Calculated properties

DFT (PBEsol) predicts that AlGa5P6 [#6] has a V/N of 20.1 Å³ per atom.

WC predicts that GeSi3 [P3m1] has a V/N of 20.7 Å³ per atom.

DFT-LDA predicts that MoHfN2 [#187] has a V/N of 10.3 Å³ per atom.

EAM (force field) predicts that NiCo3Fe4 [#139] (-1.2% equibiaxial strain in (100)) has a V/N of 11.2 Å³ per atom.

DFT (PBE) predicts that Ni4YB4 [#137] has a V/N of 9.9 Å³ per atom.

r2SCAN meta-GGA gives V2O [C222] a V/N of 11.0 Å³ per atom.

MACE-MPA-0 (machine-learned potential) gives VTa2CN2 [#6] a V/N of 10.9 Å³ per atom.

PET-OMat-S (machine-learned potential) gives lead metastannate [#161] a V/N of 14.2 Å³ per atom. Experiment gives PbSnO3 (Fd-3m) a volume of 15.39 Å³/atom (diffraction).

DFT (PBEsol) gives SnSi3 [#42] a V/N of 24.5 Å³ per atom.

DFT (PBEsol) predicts that TiMoN2 [#187] has a V/N of 9.5 Å³ per atom.

DFT (PBEsol) predicts that Co6VTa [#187] has a V/N of 11.1 Å³ per atom.

RPBE gives hafnium silicate [#119] (-0.75% equibiaxial strain in (001)) a V/N of 11.7 Å³ per atom. Experimentally, unstrained HfSiO4 (I41/amd) has a volume of 10.73 Å³/atom (diffraction).